Rb2LiSb (No. 63) | HSE06 hybrid DFT | ω_max(Γ) of the simulation cell 438.6 1/cm
L12 TiIr3 | optB88-vdW | volume 14.6 Å3/atom [observed: volume 14.36 Å³/atom (diffraction)]
Ga8NP7 (No. 115) | HSE06 hybrid DFT | computed E_gap 1.44 eV
YGaTe2 (Amm2) | GGA-PBEsol | heat of formation -1.02 eV per atom
Ti2CoAl3 (R-3m) | DFT-LDA | DOS within ~0.2 eV of EF 1.078 states/eV per atom
Mg3AgAl3Ge2 (No. 189) | r2SCAN meta-GGA | phonon contribution to the basal-plane electrical resistivity at 300 K 24.42 μΩ·cm | phonon-limited resistivity along the c axis at 300 K 22.95 μΩ·cm | electron-phonon mass enhancement parameter λ 0.404 | electron mean free path at 300 K 8.768 nm
Sr2Ag6AlGa3 (No. 187) | PET-OMat-S (machine-learned potential) (remark: without LO-TO splitting) | highest Γ-point phonon frequency 268 1/cm
Cd5S2Se2Te (No. 44) | r²SCAN+rVV10 (remark: doubtful) | harmonic mean of the directional hole effective masses 0.290 m0
Al6P3AsSb2 (No. 156), +1% [0001] uniaxial strain, lateral dimensions fixed | LC-ωPBE | computed E_gap 5.26 eV
ScInSb2S6 (No. 160), ε_biax = -3% in the (0001) plane | rVV10 (remark: without LO-TO splitting) | highest Γ-point phonon frequency 337 1/cm
La6AsP3Se2 (C2) | PET-OMat-S (machine-learned potential) | volume 28.2 Å3/atom
Ge2Sn2Si3C (No. 38) | r²SCAN+SOC | DOS within ~0.4 eV of EF 0.081 states/eV per atom
Pt3Pd3Ge2Si (P-6) | GGA-PBEsol | C33 207.0 GPa | C44 83.87 GPa | VRH Poisson's ratio 0.389 | longitudinal wave velocity of the polycrystalline aggregate 4.446 km/s | transverse sound velocity vt of the polycrystalline aggregate 1.898 km/s | elastic-constant Debye temperature TD 260.0 K
Sc2PdAg (P4/mmm) | MACE-MPA-0 (machine-learned potential) | C44 35.60 GPa | VRH Poisson's ratio 0.337 | longitudinal wave velocity of the polycrystalline aggregate 4.237 km/s | transverse sound velocity vt of the polycrystalline aggregate 2.103 km/s | elastic-constant Debye temperature TD 262.0 K
ZrNb2MoS8 (No. 156) | r²SCAN+D3(BJ) | lattice parameter a 3.350 Å | unit cell dimension c 24.55 Å | crystal density 4.380 g cm⁻³ | mean nearest-neighbour distance 2.483 Å
BaMoO4 (barium molybdate) (No. 63) | GGA-PBEsol | static dielectric constant ε0 7.5 [observed: BaMoO4 (I41/a): static permittivity 9.84 (microwave dielectric measurement)]
GaAlN2 (P4/nmm) | GGA-PBEsol | volume 8.9 Å3/atom
In3Ga2P2Sb3 (No. 5), ε_biax = +1.6% in the (010) plane | GGA-PBEsol (remark: without LO-TO splitting) | highest Γ-point phonon frequency 323 1/cm
K2Li4BiSb (No. 25), under uniaxial strain of -1.5% in the [001] direction | GGA-PBEsol | volume 27.4 Å3/atom
SrCaZnN2 (I4mm) | HSE06 hybrid DFT | computed E_gap 1.70 eV
Ca4AsSeSCl (No. 119) | r2SCAN meta-GGA | lattice parameter a 5.834 Å | unit cell dimension c 11.85 Å | crystal density 3.144 g cm⁻³ | mean nearest-neighbour distance 2.872 Å | minimum distance from Se to its nearest neighbors 2.920 Å | first-shell Se bond distance (max.) 3.036 Å
OI2 (No. 141) | r²SCAN+D3(BJ)-ATM+SOC | DOS within ~0.4 eV of EF 0.528 states/eV per atom
Hf2TiS6 (P-3m1), +1% biaxial strain in the (0001) plane | HSE06+D3 | lattice parameter a 3.584 Å | unit cell dimension c 17.82 Å | crystal density 5.002 g cm⁻³ | mean nearest-neighbour distance 2.502 Å | minimum distance from Ti to its nearest neighbors 2.455 Å | first-shell Ti bond distance (max.) 2.455 Å
B6P (boron subphosphide) (No. 166) | GGA-PBEsol (remark: without LO-TO splitting) | highest Γ-point phonon frequency 1059 1/cm